Calculated properties

Li2Mn3F12 [P312] by r2SCAN+U => ρ 3.70 g/cm³, E_compound − E_competing phases 25 meV/atom
zirconium(II) bromide [P-1] by r2SCAN+rVV10 => ρ 5.04 g/cm³, E_compound − E_competing phases 60 meV/atom, cohesive energy per atom 4.44 eV/atom; vs experiment: ZrBr2 (phase not stated): density = 5 g/cm³
Gd2Nb3N5 [P63/mmc] by r²SCAN => cell volume per atom 12 Å3/atom
LiHf2Al3 [R-3m] by r²SCAN => shear modulus 85.9 GPa, elastic modulus (E) 204 GPa
Ba3Mn2RuO9 [R3m] by r2SCAN+U => ρ 6.37 g/cm³, E_compound − E_competing phases 11 meV/atom
Fe2CrGe [I4/mmm] by GGA-PBE => E_f 0.0 eV/atom
BaF2 [P4/nmm] by r²SCAN => ρ 5.36 g/cm³, E_compound − E_competing phases 57 meV/atom, cohesive energy per atom 5.39 eV/atom; vs experiment: BaF2 (Fm-3m): cohesive energy = 5.31 eV per atom (heats of formation); BaF2 (phase not stated): density = 4886 kg/m³, or 4.886 g/cm³ (single crystal, cubic m3m)
LiGdS2 [R-3m] by r²SCAN => magnetic moment per atom 0.0 μB/atom
FeBe4Zn [F-43m] by r²SCAN => cell volume per atom 9 Å3/atom
BeO [P42/mnm] by GGA-PBE => magnetic moment per atom 0.0 μB/atom
CuPdF4 [Cc] by r2SCANh => magnetic moment per atom 0.0 μB/atom
HfFe4Si2 [P42/mnm], no spin by r²SCAN => E_f -0.2 eV/atom
Dy2GaGe2 [Immm] by r²SCAN => ρ 8.44 g/cm³, DOS at E_F 0.448 per eV per atom
BaNiCrS3 [Cmcm] by r²SCAN => magnetic moment per atom 0.3 μB/atom
Na2Au3Tl [R-3m] by GGA-PBE => magnetic moment per atom 0.0 μB/atom
InHfTaO6 [P42nm] by GGA-PBE => cell volume per atom 13 Å3/atom
NaSbSe2 [Fd-3m] by r2SCAN+rVV10 => mass fraction released as Se in the first step 26.1 %
AgNbI6 [C2221] by r2SCAN+rVV10 => ρ 5.37 g/cm³, E_compound − E_competing phases 45 meV/atom, cohesive energy per atom 2.75 eV/atom
RuSeS [P213] by r²SCAN => calculated VBM–CBM gap 0.6 eV
PbSeO3 [P21/m] by r2SCAN+rVV10 => shear modulus 22 GPa, elastic modulus (E) 59 GPa
Tl2Hg3S4 [C2] by r2SCAN+rVV10 => shear modulus 11 GPa, elastic modulus (E) 29 GPa
O3-NaRhO2 by r2SCAN+rVV10 => calculated VBM–CBM gap 1.7 eV; vs experiment: band gap = 1.8 eV (298 K, UV-vis diffuse reflectance)
CrGeO3(OH) [Pm] by r2SCAN+U => magnetic moment per atom 0.0 μB/atom
HfTaN2 [P63/mmc] by GGA-PBE => shear modulus 138 GPa, elastic modulus (E) 359 GPa
LaAlSi2 [P-3m1] by r²SCAN => E_f -0.6 eV/atom
Nb4ReN3H2 [P-6m2] by r²SCAN => magnetic moment per atom 0.0 μB/atom
Sr2ICl3 [P3m1] by HSE06+D3 => magnetic moment per atom 0.0 μB/atom
SrCaI4 [Imma] by r2SCAN+rVV10 => magnetic moment per atom 0.0 μB/atom
FeRh2O5H [P-3m1] by r2SCAN+rVV10 => cell volume per atom 10 Å3/atom
Rh3Pt6B [R3m] by r²SCAN => largest atom-resolved magnetic moment 1.08 μ_B, J_s 0.00 T, magnitude of the spin polarisation of the Fermi-level density of states 0.0 %, energy change from FM to the most stable non-FM ordering -2 meV per magnetic atom
CaMg3Se4 [Pm] by HSEsol => calculated lowest direct bandgap 3.39 eV, ρ 3.20 g/cm³, E_compound − E_competing phases 118 meV/atom
Sn3Se2Br2 [C2/m] by r2SCAN+rVV10 => ρ 5.36 g/cm³, E_compound − E_competing phases 35 meV/atom, cohesive energy per atom 3.28 eV/atom